Simulation summary

1. Ba$_{2}$GeS$_{4}$ [Pnma]: r2SCAN+rVV10 average volume per atom 26.9 Å³ per atom [experiment: volume = 26.92 Å³/atom (diffraction)]
2. NaSiB$_{3}$ [R$\bar{3}$m]: DFT (PBE) average volume per atom 11.9 Å³ per atom
3. CsRb$_{2}$LuCl$_{6}$ [Fm$\bar{3}$m]: r2SCAN0 calculated energy band gap 6.87 eV
4. Fe3VO6 [C2/m]: r2SCAN+U ρ 4.76 g/cm³
5. TiMo$_{2}$Al [P4$_{2}$/mmc]: r2SCAN meta-GGA net magnetization 0.00 Bohr magnetons per atom
6. Ca$_{2}$Ni$_{3}$F$_{15}$ [P1]: r2SCAN+U maximum magnetic moment on an individual atom 0.88 μB, saturation magnetization 0.05 T
7. cinnabar (HgS) [P3$_{2}$21]: r2SCAN meta-GGA high-frequency dielectric constant ε$_{∞}$ (r2SCAN) 7.65 [experiment: electronic permittivity = 7.9 (α, along c)]
8. La$_{3}$U$_{2}$Sb$_{4}$ [P6$_{3}$/mcm]: r2SCAN+rVV10 (remark: the magnetic order is undecided) net magnetization 1.04 Bohr magnetons per atom
9. Co(SCN)$_{2}$ [P$\bar{1}$]: r2SCAN+rVV10 calculated smallest direct gap 0.73 eV [experiment: Co(SCN)2 (C2/m): band gap = 3.2 eV (powder, diffuse reflectance)]
10. RbCrO$_{2}$ [R$\bar{3}$m], start: HSE06: spin-polarised G0W0@HSE06 height of the lowest empty d state above the conduction band bottom from one-shot GW on top of HSE06 0.00 eV
11. Dy$_{2}$O$_{3}$ [R$\bar{3}$]: r2SCAN meta-GGA ρ 8.04 g/cm³, decomposition energy ΔE$_{d}$ (compound minus competing phases) 116 meV atom⁻¹ [experiment: Dy2O3 (cubic, Ia-3): density = 8.17 g/cm³ (theoretical density)]
12. RbPrO2 [Cmcm], permittivity: PBEsol: an optimally tuned hybrid with PBEsol's permittivity (remark: 4f levels left out) calculated energy band gap 4.82 eV
13. Sr$_{2}$MgIr$_{3}$ [P6$_{3}$/mmc]: r2SCAN meta-GGA ρ 10.78 g/cm³, E$_{coh}$ per atom 4.73 eV per atom, density of states at the Fermi energy 0.761 per eV per atom
14. La$_{3}$Al [I$\bar{4}$]: r2SCAN meta-GGA average volume per atom 33.3 Å³ per atom
15. Li$_{2}$WO$_{4}$-IV [C2/c]: r2SCAN meta-GGA average volume per atom 10.3 Å³ per atom [experiment: volume = 10.36 Å³/atom (diffraction)]
16. BaFeH8 [P4/nmm]: r2SCAN meta-GGA average volume per atom 9.2 Å³ per atom
17. Cs$_{2}$P$_{4}$Se$_{11}$ [C2]: r2SCAN+rVV10 net magnetization 0.00 Bohr magnetons per atom
18. NaBaLuCl6 [R3]: DFT (PBE) average volume per atom 33.2 Å³ per atom
19. Na$_{2}$(NH$_{3}$)H$_{2}$ [Cm]: HSE06 hybrid DFT calculated smallest direct gap 4.82 eV
20. Cs$_{3}$AuSe [Cmcm]: DFT (PBE) average volume per atom 54.0 Å³ per atom
21. LaCrSiN [P4/nmm]: r2SCAN meta-GGA calculated energy band gap 0.00 eV
22. orthorhombic TbCrO$_{3}$: DFT (PBE) average volume per atom 11.2 Å³ per atom
23. hexagonal FeInO$_{3}$: r2SCAN+U ρ 6.14 g/cm³, decomposition energy ΔE$_{d}$ (compound minus competing phases) 12 meV atom⁻¹
24. TiCr$_{2}$ [P6/mmm]: r2SCAN meta-GGA maximum magnetic moment on an individual atom 3.08 μB, saturation magnetization 0.00 T, absolute DOS spin polarization at E$_{F}$ 0.0 %, FM stabilisation energy against the most favourable competing order -298 meV per magnetic atom
25. Hf2S [P63/mmc], compare: mixture: DFT-LDA calculated LDA band gap 0.00 eV
26. Fe3NiAs2 [I-42d]: r2SCAN meta-GGA ρ 7.42 g/cm³, decomposition energy ΔE$_{d}$ (compound minus competing phases) 63 meV atom⁻¹, E$_{coh}$ per atom 4.15 eV per atom, density of states at the Fermi energy 0.27 per eV per atom
27. BeSnF$_{4}$ [P2/c]: rev-vdW-DF2 calculated difference between the minimum direct gap and the fundamental band gap of the freestanding monolayer 0.04 eV, single-layer E$_{vac}$ − E$_{VBM}$ (E$_{vac}$ − E$_{F}$ for a metal) 6.91 eV, vacuum potential step across an isolated monolayer 0.00 eV, calculated band gap shift of the free-standing single layer relative to the bulk 0.47 eV, isolated-layer net areal moment density m/A 0 μB per nm²
28. Lu$_{2}$WO$_{6}$ [Fddd]: HSE06 hybrid DFT calculated smallest direct gap 4.49 eV
29. EuMoO$_{3}$N [Cc]: r2SCAN meta-GGA ρ 6.53 g/cm³, E$_{coh}$ per atom 5.70 eV per atom
30. rhodochrosite (manganese carbonate) [R-3c, no. 167]: DFT (PBE) calculated energy band gap 2.43 eV
31. KAu$_{4}$Ga [Cmcm]: r2SCAN meta-GGA ρ 11.03 g/cm³, decomposition energy ΔE$_{d}$ (compound minus competing phases) 67 meV atom⁻¹, E$_{coh}$ per atom 3.14 eV per atom, density of states at the Fermi energy 0.29 per eV per atom
32. PdRuF$_{8}$ [Imm2]: DFT (PBE) maximum magnetic moment on an individual atom 1.36 μB, saturation magnetization 0.16 T, FM stabilisation energy against the most favourable competing order 2 meV per magnetic atom